DFT results

Calculations on SrPdP (P63/mmc) with MS-B86bl yield a volume of 22.4 Å³ per atom. Calculations on SrAu2Si2 (I4/mmm, #139) with r2SCAN meta-GGA yield a lowest optical phonon at the zone centre (negative if imaginary) of 50.46 cm⁻¹. With r2SCAN meta-GGA, we obtain for Ta3RhPt2 (P4/mmm) a density of states within about 0.2 eV of the Fermi level of 0.601 states/eV per atom, a Drude plasma energy (mean over directions) of 6.196 eV, a Drude plasma energy (in the basal plane) of 6.654 eV, a resistivity times mean free path, ρλ (mean over directions) of 8.461 10⁻¹⁶ Ω m², a resistivity times mean free path, ρλ (in the basal plane) of 7.273 10⁻¹⁶ Ω m² and a resistivity times mean free path, ρλ (along c) of 12.57 10⁻¹⁶ Ω m². Calculations on 3C-Ag (-1% uniaxial strain along [110]) with DFT (PBEsol) yield a density of states within about 0.2 eV of the Fermi level of 0.262 states/eV per atom, a mean Fermi velocity of 14.20 10⁵ m/s, a Drude plasma energy (mean over directions) of 9.240 eV, a resistivity times mean free path, ρλ (mean over directions) of 8.296 10⁻¹⁶ Ω m², an energy relative to the unstrained cell of 0.141 meV/atom and a uniaxial stress, positive in tension of -0.909 GPa. As measured, unstrained Ag (Fm-3m) has a plasma energy of 9.01 eV (Drude fit by eye to infrared optical constants). With DFT-LDA, we obtain for BaIr2Cu (R3m, #160) (-3.6% biaxial strain in the (0001) plane) a density of states within about 0.2 eV of the Fermi level of 0.985 states/eV per atom and a mean Fermi velocity of 2.816 10⁵ m/s. Calculations on Sr2AlVO6 (Fm-3m, #225) (on the lattice of Sr2AlTaO6) with HSEsol yield a theoretical smallest direct gap of 2.531 eV. With r2SCAN meta-GGA, we obtain for ordered Hg0.75Zn0.25S0.5Te0.5 (Pmm2, #25) (+1.2% biaxial strain in the (001) plane) a lattice constant a of 4.359 Å, a lattice constant b of 4.421 Å, a lattice constant c of 12.01 Å, a density of 7.081 g/cm³, a mean distance to the nearest neighbour of 2.618 Å and a shortest distance from S to its first shell of neighbours of 2.444 Å. With DFT-LDA, we obtain for CaSn2 (Cmcm, #63) (remark: without LO-TO splitting) a highest zone-center phonon frequency of 207 cm⁻¹. With SCAN+rVV10, we obtain for RbGeAs (P3m1, #156) a theoretical smallest direct gap of 0.411 eV. With rSCAN, we obtain for Hf3Ta2NbC6 (P-3m1, #164) (on the lattice of Ti3Ta2NbC6) a density of states within about 0.4 eV of the Fermi level of 0.239 states/eV per atom. With PET-OMat-S (machine-learned potential), we obtain for Mg6LaTi (P4/mmm) (remark: not the ground state) a lowest optical phonon at the zone centre (negative if imaginary) of 40.55 cm⁻¹. Calculations on Zr2GaN (R-3m) with r2SCAN meta-GGA yield a formation energy of -1.24 eV per atom.